## cubic Fe₄ZnSi₃ [Im-3m, no. 229]
DFT (PBEsol) results
volume: 10.5 Å³ per atom

## tetragonal BaMn₂N₂ [I4/mmm, no. 139]
r2SCAN meta-GGA results
volume: 14.6 Å³ per atom

## rhombohedral Mn₂O₃ (manganese sesquioxide) [R-3, no. 148]
r2SCAN+U results
volume: 10.0 Å³ per atom
observed: volume 9.87 Å³/atom (diffraction)

## tetragonal YMnTe₃ [P4/nmm, no. 129]
r2SCAN+rVV10 results
volume: 28.9 Å³ per atom

## Sn3O5Te [P-62m]
r2SCAN+rVV10 results
volume: 20.7 Å³ per atom

## orthorhombic Ca₂LuBe₂Si₃ [Cmcm, no. 63]
DFT (PBEsol) results
volume: 18.8 Å³ per atom

## monoclinic BaLa₅Ga₃ [P2₁/m, no. 11]
r2SCAN meta-GGA results
volume: 32.1 Å³ per atom

## hexagonal ZrTe₂ (zirconium ditelluride) [P6₃/mmc, no. 194]
r2SCAN+rVV10 results
volume: 31.5 Å³ per atom

## monoclinic SrCaSc₂O₅ [P2₁/m, no. 11]
r2SCAN meta-GGA results
volume: 12.8 Å³ per atom

## trigonal Nb₂Ni₃P₄ [P-3m1, no. 164]
r2SCAN+rVV10 results
volume: 13.8 Å³ per atom

## tetragonal AgGa₄P₃Se₂ [I-4m2, no. 119]
r2SCAN+rVV10 results
volume: 21.8 Å³ per atom

## InVO3 [C2]
r2SCAN+U results
volume: 11.8 Å³ per atom

## orthorhombic GeAs₂S₅ [Pnna, no. 52]
r2SCAN+rVV10 results
volume: 24.1 Å³ per atom

## triclinic In₂GeTe₄ [P1, no. 1]
r2SCAN+rVV10 results
volume: 33.3 Å³ per atom

## Zn3Fe2SiS8 [Aem2]
r2SCAN meta-GGA results
volume: 20.7 Å³ per atom

## monoclinic Ba₃Re₂O₉ [C2, no. 5]
HSE06 hybrid DFT results
volume: 14.3 Å³ per atom

## tetragonal Cu₆Zn₉Te₂ [P-4m2, no. 115]
r2SCAN+rVV10 results
volume: 15.8 Å³ per atom

## 2H-copper scandium oxide [P6₃/mmc, no. 194], spin-unpolarized
r2SCAN meta-GGA results
volume: 12.7 Å³ per atom
observed: CuScO2 (P63/mmc): volume 12.77 Å³/atom (100 K, diffraction)

## SbSI [Pnma]
r2SCAN meta-GGA results
volume: 31.9 Å³ per atom
observed: volume 29.73 Å³/atom (diffraction)

## triclinic Cu₂NiWO₅ [P-1, no. 2]
r2SCAN+U results
volume: 12.3 Å³ per atom

## hexagonal Li₄Tl₂BiSb [P6₃/mmc, no. 194]
r2SCAN+rVV10 results
volume: 22.2 Å³ per atom

## Bi2Cd2Mn3In2Ga2Te8 [Pmm2]
r2SCAN+rVV10 results
volume: 33.6 Å³ per atom

## orthorhombic Cr₂NbO₆ [Pbcn, no. 60]
r2SCAN+U results
volume: 10.3 Å³ per atom

## monoclinic Ge₂NbO₆ [P2₁/c, no. 14]
r2SCAN meta-GGA results
volume: 10.1 Å³ per atom

## monoclinic Pd₂AuGaO₅ [P2₁/m, no. 11]
r2SCAN meta-GGA results
volume: 12.3 Å³ per atom

## hexagonal LuCuGe [P6₃mc, no. 186], spin-unpolarized
r2SCAN+rVV10 results
volume: 17.4 Å³ per atom

## monoclinic GaSe (gallium(II) selenide) [P2₁/c, no. 14]
vdW-DF-cx results
volume: 22.5 Å³ per atom
observed: GaSe (P63/mmc): volume 24.24 Å³/atom (diffraction)

## Ca2SnSiTe6 [Pbam]
r2SCAN meta-GGA results
volume: 35.0 Å³ per atom

## tetragonal Ca₂CrMn₂P₂O₂ [I4/mmm, no. 139]
r2SCAN meta-GGA results
volume: 14.9 Å³ per atom

## rhombohedral MgTi₄Mn₂ [R-3m, no. 166]
r2SCAN meta-GGA results
volume: 17.2 Å³ per atom

## triclinic Mo₉Ge [P-1, no. 2]
r2SCAN meta-GGA results
volume: 15.6 Å³ per atom

## orthorhombic Hf₃BC₂ [Cmcm, no. 63]
r2SCAN meta-GGA results
volume: 12.8 Å³ per atom